{"compound": "As2CuGa3Te2", "space_group": "P-4m2", "method": "HSE06", "calculated electronic band gap [eV]": 0.84}
{"compound": "CuIn2PSe2", "space_group": "I-4m2", "system": "P = 2 GPa", "method": "revTPSS", "calculated electronic band gap [eV]": 0.00}
{"compound": "C2MoSiW2", "space_group": "Cm", "method": "PBEsol+DMFT", "calculated electronic band gap [eV]": 0.00}
{"compound": "AlBiO3", "space_group": "C2/m", "method": "GW (G0W0@r²SCAN)", "calculated electronic band gap [eV]": 4.10}
{"compound": "Al4InP4Sb", "space_group": "R3m", "method": "r2SCAN", "calculated electronic band gap [eV]": 0.59}
{"compound": "ordered Sn0.125Ge0.875", "space_group": "I-42m", "method": "HISS", "calculated electronic band gap [eV]": 0.00, "measured": "Sn0.125Ge0.875 (alloy, Fd-3m): band gap 0.49 eV (film, 4 K, photoluminescence peak)"}
{"compound": "AuCuCoSn", "space_group": "P3m1", "system": "at 5 GPa", "method": "HSE06", "calculated electronic band gap [eV]": 0.00}
{"compound": "δ′-dititanium nitride", "system": "(100) plane strained biaxially by -3%", "method": "AM05", "calculated electronic band gap [eV]": 0.00}
{"compound": "Al2InNP2", "space_group": "I-4m2", "system": "uniaxial [001] strain of -3%", "method": "LDA", "calculated electronic band gap [eV]": 0.45}
{"compound": "ordered Cd0.5Hg0.5S", "space_group": "I-42d", "method": "HSE06", "calculated electronic band gap [eV]": 1.21}
{"compound": "AsIrTe", "space_group": "Pmn21", "system": "(100) plane strained biaxially by +2%", "method": "rSCAN", "calculated electronic band gap [eV]": 0.00}
{"compound": "MoTa", "space_group": "C2/m", "method": "PBEsol", "calculated electronic band gap [eV]": 0.00}
{"compound": "SZO (SrZrO3)", "space_group": "Pnma", "system": "(001) plane strained biaxially by -1%", "method": "HISS", "calculated electronic band gap [eV]": 6.19}
{"compound": "La2Mn2O3Te2", "space_group": "I4/mmm", "method": "HSE06", "calculated electronic band gap [eV]": 2.29}
{"compound": "B2F10Li3Na", "space_group": "C2/m", "system": "(001) plane strained biaxially by +1%", "method": "HISS", "calculated electronic band gap [eV]": 10.79}
{"compound": "GeInIr2", "space_group": "P4/mmm", "method": "HSE06", "calculated electronic band gap [eV]": 0.00}